DFT results

With r²SCAN, we obtain for a slab cut parallel to the (110) plane of Zr-Au-Ga compound ZrAu<sub>2</sub>Ga (thickness ≈ 9 Å, Cu substituted for the outermost Au) a work function of 4.43 eV. Calculations on a slab cut parallel to the (100) plane of Y-Zn-Al compound Y<sub>2</sub>Zn<sub>2</sub>Al (thickness t ≈ 10 Å (ordered-cell indices)) with HSE yield a theoretical band gap of 0.00 eV. With GGA-PBEsol, we obtain for Rb<sub>2</sub>Hg<sub>4</sub>ScAlTe<sub>8</sub> (P222, orthorhombic) an energy of formation of -0.49 eV/atom. With HSEsol, we obtain for the (10-10) surface plane of ScV<sub>2</sub>B<sub>6</sub> (scandium vanadium boride) (P6/mmm, hexagonal) (18.1 Å thick film) a theoretical band gap of 0.00 eV. With r²SCAN, we obtain for the Ti-Ni-Sn compound Ti<sub>2</sub>Ni<sub>2</sub>Sn (P4<sub>2</sub>/mnm, tetragonal) a density of states within about 0.4 eV of the Fermi level of 0.533 states/eV per atom. Calculations on Y<sub>4</sub>CSn<sub>2</sub> (100) (I4/mmm, tetragonal) (7.1 Å thick film) with GGA-PBEsol yield a theoretical band gap of 0.00 eV. With PET-OMat-S (machine-learned potential), we obtain for the Mg-La-Pt-Ag compound Mg<sub>4</sub>La<sub>2</sub>PtAg (Amm2, orthorhombic) a lowest optical phonon at the zone centre (negative if imaginary) of 49.10 cm⁻¹. Calculations on the (11-20) surface plane of Ba-Mg-Au compound Ba<sub>2</sub>MgAu (R3m, rhombohedral) (4.7 Å thick film) with SCAN+rVV10 yield a work function of 2.56 eV. With r²SCAN, we obtain for a nanosheet of ScIBr (P2<sub>1</sub>/m, monoclinic) (2 ML) (remark: doubtful: the cells may differ in a second way, such as a distortion that only some of them made, so their differences needn't come from the stated change) a density of states within about 0.2 eV of the Fermi level of 0.723 states/eV per atom. Calculations on Se<sub>I</sub> (site 2 of 2) in strontium diiodide (R-3m, rhombohedral) (substitution level 1/16) with TASK yield a net spin moment of the cell of 1.037 μB and a largest spin moment on one atom of 0.537 μB. With r2SCAN+rVV10, we obtain for the (10-11) surface plane of Ir-Ni compound Ir<sub>4</sub>Ni (R-3m, rhombohedral) (9.3 Å thick film) a density of states within about 0.2 eV of the Fermi level of 1.326 states/eV per atom. Calculations on Cu substituting for Fe in FeGa3 (P42/mnm) (1 in 8) with GGA-PBEsol (remark: doubtful: the moment doesn't fit the electron count, so bands are partly filled on this k-mesh) yield a net spin moment of the cell of 0.572 μB and a largest spin moment on one atom of 0.163 μB. Calculations on the (10-10) surface plane of Mg-Pd-Ag compound Mg<sub>3</sub>Pd<sub>2</sub>Ag<sub>3</sub> (P-62m, hexagonal) (18.8 Å thick film) with r2SCAN+SOC yield a density of states within about 0.2 eV of the Fermi level of 0.318 states/eV per atom. With HSE, we obtain for a neutral Pd vacancy (site 1 of 3) in Y2Pd4ZnSi3 (P-4m2) (30-atom cell, from the pure elements) (remark: doubtful: it includes the strain energy of another functional's geometry) a defect formation energy of 2.43 eV. With HSE, we obtain for the (110) surface plane of Sc-Zr-Zn compound ScZr<sub>5</sub>Zn<sub>4</sub> (P4/mmm, tetragonal) (6.9 Å thick film) a density of states within about 0.2 eV of the Fermi level of 0.752 states/eV per atom. With GGA-PBEsol, we obtain for the Fe-Bi compound FeBi<sub>2</sub> (I4/mcm, tetragonal) (remark: without LO-TO splitting) a top optical phonon of 127 cm-1. Calculations on InGaS<sub>2</sub> (indium gallium sulfide) (I4/mcm, tetragonal) with r²SCAN yield a lattice constant a of 7.882 Å, a lattice constant c of 5.900 Å, a density of 4.505 g/cm³, a mean distance to the nearest neighbour of 2.450 Å and a mean distance from In to its 6 nearest neighbours of 2.967 Å. Calculations on SrCaSe<sub>2</sub>S<sub>2</sub> (Pnc2, orthorhombic) with HSE yield a volume of 24.3 Å³/atom. With HSE03, we obtain for Cr<sub>Ga</sub> in Mo<sub>2</sub>GaC MAX phase (substitution level 1/8) a density of states within about 0.4 eV of the Fermi level of 0.469 states/eV per atom, a spin polarisation near the Fermi level of 4.99 %, a net spin moment of the cell of 3.872 μB and a largest spin moment on one atom of 3.861 μB. Experiment gives undoped TaO2F (perovskite-type with empty A site, Pm-3m) a band gap of 4.1 eV (powder, diffuse reflectance). With HSE, we obtain for V substituting for Ta in TaO2F (Ima2) (1 in 8) a theoretical widest gap near the Fermi level of 3.514 eV and a theoretical gap between filled and empty levels of 3.514 eV. With r2SCAN+rVV10, we obtain for the (001) surface plane of Ti-In compound Ti<sub>8</sub>In (I4/mmm, tetragonal) (7.8 Å thick film) a work function of 4.00 eV. With r²SCAN, we obtain for the (311) surface plane of V-Rh compound VRh<sub>3</sub> (Pm-3m, cubic) (6.8 Å thick film) a density of states within about 0.2 eV of the Fermi level of 1.061 states/eV per atom. Calculations on O<sub>i</sub><sup>0</sup> in Sr<sub>2</sub>CrNbO<sub>6</sub> (strontium chromium niobium oxide) (C2/m, monoclinic) (supercell of 30 atoms) with GGA-PBEsol (remark: not the ground state) yield a net spin moment of the cell of 9 μB and a largest spin moment on one atom of 2.331 μB. Calculations on Se<sub>Te</sub> in La<sub>6</sub>IrTe<sub>2</sub> (lanthanum iridium telluride) (P31m, trigonal) (substitution level 1/6) with rev-vdW-DF2 (remark: doubtful: it includes the strain energy of another functional's geometry) yield a substitution energy of -0.35 eV. Calculations on VCr<sub>3</sub>Mo<sub>2</sub>Ge<sub>2</sub> (vanadium chromium molybdenum germanide) (C2, monoclinic) with HSE yield a density of states within about 0.4 eV of the Fermi level of 0.464 states/eV per atom. Calculations on potassium hexafluoropalladate(IV) (P-3m1, trigonal) with DD-RSH-CAM yield a theoretical widest gap near the Fermi level of 8.653 eV and a theoretical gap between filled and empty levels of 8.653 eV. With GGA-PBEsol, we obtain for V<sub>La</sub><sup>0</sup> (next to 3 Bi and 3 Te) in La<sub>8</sub>Bi<sub>3</sub>Te<sub>4</sub>Se (R-3m, rhombohedral) (32-atom host supercell, chemical potentials taken from the elemental phases) a defect formation energy of 2.59 eV. Calculations on the Ti-Pd compound Ti<sub>5</sub>Pd (P4/mmm, tetragonal) with GGA-PBEsol yield a lowest optical phonon at the zone centre (negative if imaginary) of 89.29 cm⁻¹. Calculations on DyMoB<sub>4</sub> (dysprosium molybdenum boride) (Pbam, orthorhombic) with GGA-PBEsol yield a lattice constant a of 5.973 Å, a lattice constant b of 11.57 Å, a lattice constant c of 3.563 Å, a density of 8.142 g/cm³, a mean distance to the nearest neighbour of 2.009 Å and a shortest distance between two atoms of 1.756 Å. Calculations on Ca<sub>Sr</sub> (next to 4 In and 3 Sn) in Sr-In-Sn compound Sr<sub>2</sub>InSn (P2<sub>1</sub>/m, monoclinic) (substitution level 1/16) with GGA-PBEsol yield a density of states within about 0.4 eV of the Fermi level of 0.550 states/eV per atom. Calculations on the (001) surface plane of Mn-Pt-Ni compound MnPt<sub>6</sub>Ni<sub>5</sub> (P2/m, monoclinic) (12.9 Å thick film) with HISS yield a theoretical band gap of 0.00 eV. Calculations on a nanosheet of In<sub>3</sub>Ga<sub>5</sub>Se<sub>4</sub>S<sub>4</sub> (Pm, monoclinic) (2 ML) with r2SCAN+D3(BJ) (remark: doubtful) yield an ionization energy of 5.83 eV.